Simulation summary

compound, space group, case, observed, functional, remark, result
GeC4Si3, P3m1, at 20 GPa, -, GGA-PBE, -, calculated direct band gap 2.686 eV
PbCaFeTaO6, F-43m, -, -, GGA-PBE, -, maximum spin magnetic moment on a single atom 3.996 μ_B
ordered Zr0.5Ti0.5Si, "Pmn2_1, no. 31", -, -, GGA-PBE, -, a-axis length 3.727 Å; cell length b 6.771 Å; c lattice constant 5.184 Å; crystallographic density D_x 4.957 g/cm³; mean nearest-neighbour distance 2.544 Å; minimum first-shell coordination distance d_min of Ti 2.590 Å
LuS, "P6_3/mmc, no. 194", -, -, r2SCAN+D3(BJ), -, N(E) within ~0.2 eV of E_F 0.500 states/eV per atom; average v_F 5.108 10⁵ m/s; relative energy (rocksalt phase = 0) 105.8 meV per atom
ScZn2, "I4/mmm, no. 139", -, -, PET-OMAD-S (machine-learned potential), -, shear modulus (VRH average) 43.37 GPa; Young's modulus (Voigt–Reuss–Hill average) 110.0 GPa; stiffness matrix element C11 109.0 GPa; stiffness matrix element C12 56.44 GPa; stiffness matrix element C13 65.44 GPa; stiffness matrix element C33 121.0 GPa
MnO6Sr2Ti, "P4/mmm, no. 123", -, -, GGA-PBE, -, volume per atom 11.8 Å³/atom
Ag2KS4Ta, "I-42m, no. 121", -, -, DFT-LDA, -, effective mass of electrons 0.55 m_e
trigonal Se, P3221, -, -, PBEsol+D3, -, frequency of the lowest Γ-point optical mode (negative values denote imaginary frequencies) 134.7 1/cm
NaCl-type MnTe, -, -, "MnTe (F-43m): highest zone-centre phonon 190 cm⁻¹ (film, 17 K, Raman scattering)", GGA-PBEsol, not the ground state; without LO-TO splitting, ω_max(Γ) 160 1/cm
CuNi2O3, "C2/m, no. 12", -2.4% uniaxial strain parallel to [001], -, SevenNet-l3i5 (machine-learned potential), -, volume per atom 9.4 Å³/atom
rock salt AgBr, -, -, "hole mass 1.71 m_e (single crystal, polaron mass; one of two values from band anisotropy, cyclotron resonance)", GFN1-xTB (tight binding), -, directionally averaged hole effective mass (harmonic mean) 0.694 m_e
ordered ZnS0.5Se0.5, "P3m1, no. 156", "biaxial ε_∥ = +0.75%, (0001) plane", -, DFT-LDA, -, volume per atom 20.4 Å³/atom
C11b Cr2Al, I4/mmm, "+2% uniaxial strain along [110], other dimensions held", -, GGA-PBE, -, frequency of the lowest Γ-point optical mode (negative values denote imaginary frequencies) 201.8 1/cm
Co3InS2Sn, "R-3m, no. 166", shear strain of +1.5% between the [11-20] and [0001] directions, -, GGA-PBE, -, calculated band-gap energy 0.20 eV
F4Si, -, 2D slab, -, GGA-PBE, -, effective mass of electrons 0.63 m_e
cubic AlF3, -, "biaxial ε_∥ = -1%, (001) plane", -, WC, -, E_strain 2.684 meV per atom; mean in-plane stress σ_∥ (positive = tensile) -3.582 GPa
Se4Ta, "P4/mcc, no. 124", -, -, PET-OMAD-S (machine-learned potential), -, frequency of the lowest Γ-point optical mode (negative values denote imaginary frequencies) 87.17 1/cm
SnGeSi2O8, Cmm2, -2% biaxial strain in the (001) plane, -, GGA-PBE, -, calculated band-gap energy 2.03 eV
hunchunite (Au2Pb), -, "(001) in-plane biaxial strain of +1.6%, no out-of-plane cell relaxation", -, GGA-PBEsol, without LO-TO splitting, ω_max(Γ) 171 1/cm
LiPt, "Pm-3m, no. 221", -, LiPt (P-6m2): volume 13.62 Å³/atom (diffraction), PET-OMat-S (machine-learned potential), -, volume per atom 12.8 Å³/atom
Cd2Fe2InNd12, "I4/mmm, no. 139", -, -, GGA-PBE, 4f levels left out, "calculated band gap on the k-point mesh, which may exceed the true gap (0 if below 0.1 eV) 0.00 eV"
1T-S2Sn, -, -1% uniaxial strain parallel to [1-100], "unstrained S2Sn (CdI2-type layered, P-3m1): a = 3.67 Å (single crystal, HRTEM); unstrained S2Sn (hexagonal, P-3m1): density 4.51 g/cm³", PBE+D3(BJ), -, a-axis length 3.642 Å; c lattice constant 5.819 Å; crystallographic density D_x 4.514 g/cm³; mean nearest-neighbour distance 2.570 Å; minimum first-shell coordination distance d_min of S 2.570 Å; d_max from S to its first coordination shell 2.583 Å
NbCrGe, P-62m, +3% uniaxial strain along [0001], -, TPSS, -, N(E) within ~0.2 eV of E_F 0.606 states/eV per atom
Mg3Ni3O8V, "C2/m, no. 12", -, -, r²SCAN, -, maximum spin magnetic moment on a single atom 1.670 μ_B
In2O3, Pnma, -, In2O3 (Ia-3): formation enthalpy -930.9 kJ/mol (298 K), LAK, doubtful: it includes the strain energy of another functional's geometry, formation energy from the elements -1.77 eV atom⁻¹
C5Ge2Si6Zr, "R3m, no. 160", -, -, GGA-PBEsol, -, N(E) within ~0.4 eV of E_F 0.227 states/eV per atom
half-Heusler MnPdSb, -, -, saturation moment per atom 1.32 μB (C1b), WC+SOC, -, magnetic moment per atom 1.35 μB/atom
InS, Fm-3m, -, InS (Pnnm): density 5.18 g/cm³, PBE+D3(BJ), -, crystallographic density D_x 5.513 g/cm³; mean nearest-neighbour distance 2.807 Å; a-axis length 5.614 Å; min. NN distance for In 2.807 Å
GeSi7, R3m, +1.5% uniaxial strain along [0001], -, GGA-PBEsol, -, volume per atom 20.6 Å³/atom
ordered Sn0.375Si0.625, "Cm, no. 8", "-3.6% [100] uniaxial strain, lateral dimensions fixed", -, DFT-LDA, -, mean nearest-neighbour distance 2.421 Å; minimum first-shell coordination distance d_min of Sn 2.492 Å; d_max from Sn to its first coordination shell 2.699 Å
monoclinic O2Zr, -, "(010) in-plane biaxial strain of -2.25%, no out-of-plane cell relaxation", -, DFT-LDA, -, directionally averaged hole effective mass (harmonic mean) 1.512 m_e; E_strain 13.34 meV per atom; mean in-plane stress σ_∥ (positive = tensile) -8.331 GPa
O6Pb2SnTi, "P4/mmm, no. 123", -, -, SevenNet-l3i5 (machine-learned potential), -, stiffness matrix element C44 72.41 GPa